## TiSiO4 (titanium orthosilicate) [F-43m]
MACE-MPA-0 (machine-learned potential) results
longitudinal speed of sound in a polycrystal: 8.712 km/s
transverse speed of sound in a polycrystal: 3.796 km/s
elastic Debye temperature: 463.5 K

## TiC (titanium monocarbide) [Fm-3m], on the lattice of VC
PET-MAD-S 1.6 (machine-learned potential) results
longitudinal speed of sound in a polycrystal: 11.13 km/s
transverse speed of sound in a polycrystal: 6.502 km/s
elastic Debye temperature: 1036 K
experiment: unstrained TiC (Fm-3m): longitudinal speed of sound = 10.12 km/s (ceramic, ultrasonic pulse-echo), transverse speed of sound = 6.1 km/s (ceramic, 96% dense, pulse-echo ultrasonic), Debye temperature = 923 K

## cubic PZO
MACE-MPA-0+D3(BJ) (machine-learned potential) results
longitudinal speed of sound in a polycrystal: 5.848 km/s
transverse speed of sound in a polycrystal: 3.120 km/s
elastic Debye temperature: 424.0 K

## cubic BZO [Pm-3m]
PET-MAD-S 1.6 (machine-learned potential) results
longitudinal speed of sound in a polycrystal: 6.782 km/s
transverse speed of sound in a polycrystal: 4.001 km/s
elastic Debye temperature: 537.1 K
experiment: Debye temperature = 544 K (from elastic constants, ultrasonic pulse echo)

## MgZnGa4O8 [F-43m]
MACE-MPA-0 (machine-learned potential) results
longitudinal speed of sound in a polycrystal: 6.897 km/s
transverse speed of sound in a polycrystal: 3.637 km/s
elastic Debye temperature: 548.1 K

## In2Ga2AlP5 [C2], C2 order
GFN1-xTB (tight binding) results
longitudinal speed of sound in a polycrystal: 5.444 km/s
transverse speed of sound in a polycrystal: 2.895 km/s
elastic Debye temperature: 336.3 K

## Ga3Al3P5As [Pmm2]
PBE results
longitudinal speed of sound in a polycrystal: 6.454 km/s
transverse speed of sound in a polycrystal: 3.756 km/s
elastic Debye temperature: 447.5 K

## AlRu [Pm-3m], on the lattice of HfRu
MACE-MPA-0 (machine-learned potential) results
longitudinal speed of sound in a polycrystal: 5.002 km/s
transverse speed of sound in a polycrystal: 3.175 km/s
elastic Debye temperature: 403.7 K

## Pt3Fe [Pm-3m], on the lattice of Pt3Sn
PBE results
longitudinal speed of sound in a polycrystal: 3.411 km/s
transverse speed of sound in a polycrystal: 1.790 km/s
elastic Debye temperature: 233.1 K

## Ir3Si [Pm-3m]
SevenNet-l3i5 (machine-learned potential) results
longitudinal speed of sound in a polycrystal: 5.113 km/s
transverse speed of sound in a polycrystal: 2.267 km/s
elastic Debye temperature: 315.9 K

## half-Heusler ScNiSb
CHGNet 0.3.0 (machine-learned potential) results
longitudinal speed of sound in a polycrystal: 3.623 km/s
transverse speed of sound in a polycrystal: 1.071 km/s
elastic Debye temperature: 135.7 K

## Cu (copper)
MEAM (force field) results
longitudinal speed of sound in a polycrystal: 4.856 km/s
transverse speed of sound in a polycrystal: 2.399 km/s
elastic Debye temperature: 352.3 K
experiment: longitudinal speed of sound = 4759 m/s, or 4.759 km/s (fcc, bulk waves), transverse speed of sound = 2325 m/s (298 K, annealed), Debye temperature = 343 K (calorimetric, low temperature)

## Mg3GaC [Pm-3m]
PET-MAD-S 1.6 (machine-learned potential) results
longitudinal speed of sound in a polycrystal: 6.313 km/s
transverse speed of sound in a polycrystal: 3.509 km/s
elastic Debye temperature: 455.4 K

## rock-salt InN [Fm-3m]
CHGNet 0.3.0 (machine-learned potential) results
longitudinal speed of sound in a polycrystal: 4.231 km/s
transverse speed of sound in a polycrystal: 2.062 km/s
elastic Debye temperature: 291.9 K
experiment: InN (P63mc): Debye temperature = 660 K (298 K)

## Al3Fe [Pm-3m]
MACE-MPA-0 (machine-learned potential) results
longitudinal speed of sound in a polycrystal: 6.983 km/s
transverse speed of sound in a polycrystal: 3.596 km/s
elastic Debye temperature: 497.8 K

## InB3P4 [P-43m], on the lattice of GaB3P4
MACE-MPA-0 (machine-learned potential) results
longitudinal speed of sound in a polycrystal: 7.712 km/s
transverse speed of sound in a polycrystal: 3.608 km/s
elastic Debye temperature: 508.4 K

## LiSc [Pm-3m]
PET-MAD-S 1.6 (machine-learned potential) results
longitudinal speed of sound in a polycrystal: 6.473 km/s
transverse speed of sound in a polycrystal: 3.312 km/s
elastic Debye temperature: 399.1 K

## GaAlSb2 [Ima2]
MACE-MPA-0 (machine-learned potential) results
longitudinal speed of sound in a polycrystal: 4.261 km/s
transverse speed of sound in a polycrystal: 2.333 km/s
elastic Debye temperature: 249.6 K

## rocksalt magnesium selenide [Fm-3m]
PET-OMat-S (machine-learned potential) results
longitudinal speed of sound in a polycrystal: 5.383 km/s
transverse speed of sound in a polycrystal: 3.198 km/s
elastic Debye temperature: 382.9 K

## B2 ZnRh
PET-OMat-S (machine-learned potential) results
longitudinal speed of sound in a polycrystal: 5.041 km/s
transverse speed of sound in a polycrystal: 2.604 km/s
elastic Debye temperature: 361.9 K

## WMoO6 [Fm-3m]
PET-OMAD-S (machine-learned potential) results
longitudinal speed of sound in a polycrystal: 8.195 km/s
transverse speed of sound in a polycrystal: 4.572 km/s
elastic Debye temperature: 633.2 K

## Y3ScNi4Sb4 [P-43m]
MACE-MPA-0 (machine-learned potential) results
longitudinal speed of sound in a polycrystal: 5.064 km/s
transverse speed of sound in a polycrystal: 2.896 km/s
elastic Debye temperature: 347.4 K

## Sc3BTl [Pm-3m]
MACE-MPA-0 (machine-learned potential) results
longitudinal speed of sound in a polycrystal: 4.538 km/s
transverse speed of sound in a polycrystal: 2.727 km/s
elastic Debye temperature: 329.0 K

## GaAl2AsSb2 [Cm]
LDA results
longitudinal speed of sound in a polycrystal: 4.831 km/s
transverse speed of sound in a polycrystal: 2.770 km/s
elastic Debye temperature: 308.9 K